First-principles data

[r2SCAN+rVV10] LiBa2YSi2 (P-4m2, tetragonal): formation enthalpy = -0.55 eV atom⁻¹
[PBE] L12 YPt3: formation enthalpy = -0.99 eV atom⁻¹; vs measured: formation enthalpy = -347.6 kJ/mol (direct synthesis calorimetry)
[r²SCAN] Li2Mg2AlP3 (Imm2, orthorhombic): formation enthalpy = -0.84 eV atom⁻¹
[r²SCAN] Ca6RuPt2 (P-62m, hexagonal): formation enthalpy = -0.45 eV atom⁻¹